First-principles data

According to r2SCAN+U, orthorhombic YFeO3 (Pnma) has an energy of formation of -2.87 eV/atom.
At the r2SCAN+rVV10 level, K2MgGeS4 (Fddd) shows an energy of formation of -1.23 eV/atom.
According to DFT (r2SCAN), Cs2 P2 S6 (Immm, orthorhombic) has a net moment of 0.00 μB/atom.
At the DFT (r2SCAN) level, Fe3 Pd1 (P4/mmm, tetragonal) shows a density of 8.88 g/cm³, an energy above competing phases of 22 meV/atom, a cohesive energy of 4.57 eV/atom and a states at Fermi level of 0.76 per eV per atom.
According to DFT (r2SCAN), Pd4 Ti1 Zn3 (Im-3m, cubic) has an energy of formation of -0.53 eV/atom.
At the DFT (r2SCAN) level, the (10-10) surface of Fe6Ga2B (P-62m) shows a surface energy of 1.82 J/m2.
At the r2SCAN+rVV10 level, a (01-12)-oriented surface of lanthanum monoxide (LaO) (P-3m1, trigonal) shows a surface energy of 0.83 J/m2.
At the r2SCAN+rVV10 level, Bi4 Ca5 Pb6 Te18 (C2/m, monoclinic) shows a density of 6.75 g/cm³, an energy above competing phases of 66 meV/atom, a cohesive energy of 3.35 eV/atom and a states at Fermi level of 0.43 per eV per atom.
According to r2SCAN+rVV10, Br1 Cl1 Si1 (Cmcm, orthorhombic) has a net moment of 0.00 μB/atom.
At the r2SCAN+rVV10 level, Se7 Sn4 (R-3, rhombohedral) shows a mean surface energy of the equilibrium shape of 0.29 J/m², a share of the equilibrium shape on its main form of face of 47 %, a flatness of the equilibrium shape of 1.98, an elongation of the equilibrium shape of 1 and a formation energy of a 5 nm particle of -0.345 eV per atom.
At the DFT (r2SCAN) level, Al2 As2 Te1 Zn1 (Pmn2_1, orthorhombic) shows an energy of formation of -0.58 eV/atom.
According to hybrid DFT (HSE06), In3AsSe6 (P-1) has a calculated band gap of 1.41 eV.
At the an estimate of Ce³⁺'s light (PBEsol ΔSCF and a learned potential's force constants) level, Cs3 I9 Y2 (P-3m1, trigonal) shows an estimated Stokes shift of Ce³⁺ of 0.15 eV and an estimated width of each of Ce³⁺'s two emission bands at 300 K of 148 meV.
At the hybrid DFT (HSE06) level, Li1 N4 Si6 (Cc, monoclinic) shows a calculated least direct gap of 2.41 eV.
According to DFT (r2SCAN), Cd5 Cu2 In1 S8 (P-42m, tetragonal) (remark: the magnetic order is undecided) has a largest atomic moment of 0.19 μB, a magnetisation of 0.00 T, a size of the spin polarisation at Fermi level of 0.00 % and a lead of parallel spins over the best other order of -1 meV per magnetic atom.
According to HSE06+D3, Br1 F47 N8 O16 P8 (Amm2, orthorhombic) has an energy of formation of -1.85 eV/atom.
According to DFT (r2SCAN), Mg1 Mo6 O12 (R-3, rhombohedral) has a volume of 11.9 Å³/atom.
According to DFT (r2SCAN), C4 N2 Sc1 Ti5 (P-3m1, trigonal) has a volume of 10.2 Å³/atom.
At the DFT (r2SCAN) level, the (013) surface of B5CN4 (Pmma) shows a surface energy of 3.00 J/m2.
According to r2SCAN+rVV10, Hg(UO2)2(SeO4)3 (P-1) has a volume of 15.1 Å³/atom.
At the DFT (r2SCAN) level, Cu3Ir3S8 (R-3m) shows a density of 7.16 g/cm³, a cohesive energy of 4.47 eV/atom and a states at Fermi level of 0.62 per eV per atom.
At the r2SCAN+U+rVV10 level, B1 F10 V2 (P1, triclinic) shows a barrier to sliding of 1.36 meV/Å² and a barrier to sliding, at the harder gap if there are two of 1.36 meV/Å².
At the DFT (r2SCAN) level, Bi1 Nb1 Ti1 W1 (001) (P4/nmm, tetragonal) (slab: large) shows an adsorption energy of H by r2SCAN of 0.75 eV.
According to r2SCAN+U, Mg6 O8 V1 Zn1 (P4/mmm, tetragonal) has an energy of formation of -2.74 eV/atom.